Task: estimate the hybrid DFT (HSE06) result for Hf2CoGe2 (hafnium cobalt germanide) (C2/m) (under 15 GPa pressure).
Answer: computed VBM–CBM gap 0.0 eV

Q: What does HSEsol give for Pt4S (platinum sulfide) (P-421c)?
A: The density of states within about 0.2 eV of the Fermi energy is 0.235 states/eV per atom.

Task: estimate the optB86b-vdW result for Ba2MgWO6 (barium magnesium tungstate) (P4/mmm) (P4/mmm ordering, 33% unlike pairs).
Answer: computed VBM–CBM gap 0.0 eV

Task: estimate the DFT-PBEsol result for KNaPo (P4/nmm) (remark: without LO-TO splitting).
Answer: top zone-centre optical mode 177 cm-1

Task: estimate the RPA@r2SCAN result for Ta3Al4 intermetallic (Immm).
Answer: E_form -0.2 eV/atom

Task: estimate the EAM (force field) result for CoPt (R-3m) (at 10 GPa).
Answer: mean atomic volume 12 Å^3/atom
Measurements on CoPt (P4/mmm) at ambient pressure find a volume of 13.34 Å³/atom (diffraction).

Task: estimate the DFT-PBEsol result for kesterite-type Cu2GeSe4Zn.
Answer: E_form -0.3 eV/atom

Q: What does hybrid DFT (HSE06) give for NaAg2AlH6 (sodium silver aluminum hydride) (Fm-3m)?
A: The computed VBM–CBM gap is 1.6 eV.

Q: What does HSE06+D3 give for Ca2PbBr6 (calcium lead bromide) (P-31m)?
A: The computed min. direct gap is 4.617 eV, the Voigt–Reuss–Hill shear modulus is 6.40 GPa, the Young's modulus (Voigt–Reuss–Hill average) is 16.30 GPa, the second-order elastic constant C11 is 36.25 GPa, the second-order elastic constant C12 is 9.94 GPa and the second-order elastic constant C13 is 5.48 GPa.

Q: What does MS2 give for Ni2In (Cmcm) (+3% uniaxial strain along [100])?
A: The density of states within about 0.2 eV of the Fermi energy is 0.763 states/eV per atom.

Task: estimate the DFT (r2SCAN) result for Li2CeN2 (P-3m1).
Answer: E_form -1.2 eV/atom

Q: What does r2SCAN+D3(BJ) give for C34H42N6NiS4 (P-1) (at 1.5 GPa)?
A: The mass density is 1.537 g/cm^3, the mean nearest-neighbor separation is 1.163 Å, the shortest center-to-vertex distance in the C coordination polyhedron is 1.078 Å, the longest C–X distance (X = first-shell neighbor) is 1.460 Å and the (V − V0)/V0 is -10.85 %.